Simulation summary

Q: What does DD-RSH-CAM give for 3R-WS₂ (#160) (ε_[11̄00] = +1.2%, uniaxial)?
A: The computed smallest valence-to-conduction band gap at the same k-point is 2.288 eV.
In experiments on unstrained WS2 (3R, R3m), the smallest direct gap is 2.06 eV (77 K, A exciton transition energy, exciton binding not added).

Q: What does HSE06 hybrid DFT give for 33R-SiC (R3m) (+1% biaxial strain in the (11-20) plane, other dimensions held)?
A: The computed smallest valence-to-conduction band gap at the same k-point is 4.085 eV.
As measured, unstrained SiC (cubic, F-43m) has a smallest direct gap of 6.0 eV (300 K).

Task: estimate the HSE06 hybrid DFT result for rhombohedral Li₄SrAs₂ (#166).
Answer: computed smallest valence-to-conduction band gap at the same k-point 2.220 eV

Q: What does DD-r2SCANH give for tetragonal GaAl₄N₅ (#87) (ε_[001] = +1.5%, uniaxial)?
A: The computed smallest valence-to-conduction band gap at the same k-point is 5.831 eV.

Task: estimate the HSE06+D3(BJ) result for cubic SnS₂ (#227).
Answer: computed smallest valence-to-conduction band gap at the same k-point 2.172 eV
Experimentally, SnS2 (CdI2 type, P-3m1) has a smallest direct gap of 2.88 eV (single crystal, forbidden direct transitions, optical absorption).

Q: What does HSE06 hybrid DFT give for tetragonal Na₂HgSiS₄ (#121) (ε_[110] = -4.5%, uniaxial)?
A: The computed smallest valence-to-conduction band gap at the same k-point is 2.798 eV, the E(ε) − E(0) is 10.63 meV atom⁻¹ and the uniaxial stress (tension positive) is -3.130 GPa.

Task: estimate the DD-PBE0 result for trigonal YInGa₂N₄ (#156).
Answer: computed smallest valence-to-conduction band gap at the same k-point 1.845 eV

Q: What does HSE12+SOC give for rhombohedral Ga₂In₃N₅ (#160)?
A: The computed smallest valence-to-conduction band gap at the same k-point is 1.366 eV.

Q: What does DFT (PBEsol) give for cubic Rb₃PTe₄ (#217)?
A: The computed smallest valence-to-conduction band gap at the same k-point is 0.585 eV.

Task: estimate the SCAN+rVV10 result for RbCsMgBrCl3 (I4mm) (+1% biaxial strain in the (001) plane).
Answer: computed smallest valence-to-conduction band gap at the same k-point 5.374 eV

Q: What does HSE06 hybrid DFT give for orthorhombic Cu₂SnGeTe₄ (#42) (cell parameters taken from Na₂SnGeTe₄) (remark: doubtful)?
A: The computed smallest valence-to-conduction band gap at the same k-point is 0.492 eV.

Q: What does AM05 give for cubic Li₃Sb (#225) (strained +1.2% in shear between [110] and [001])?
A: The computed smallest valence-to-conduction band gap at the same k-point is 2.224 eV.
Experiment gives Li3Sb (Fm-3m) a smallest direct gap of 3.1 eV (film, optical).

Q: What does r2SCAN meta-GGA give for rhombohedral Cd₃SnS₃Te (#160) (cell parameters taken from Cd₃ZnS₃Te)?
A: The computed smallest valence-to-conduction band gap at the same k-point is 1.341 eV.

Q: What does r2SCANh give for trigonal Ga₂SeS (#156) (ε_[11̄00] = +1%, uniaxial)?
A: The computed smallest valence-to-conduction band gap at the same k-point is 2.243 eV.

Q: What does DFT-LDA give for tetragonal MgCd₂HgSe₄ (#121)?
A: The computed smallest valence-to-conduction band gap at the same k-point is 0.532 eV.

Q: What does N12 give for Rb6OTe2 (Fm-3m)?
A: The computed smallest valence-to-conduction band gap at the same k-point is 1.251 eV.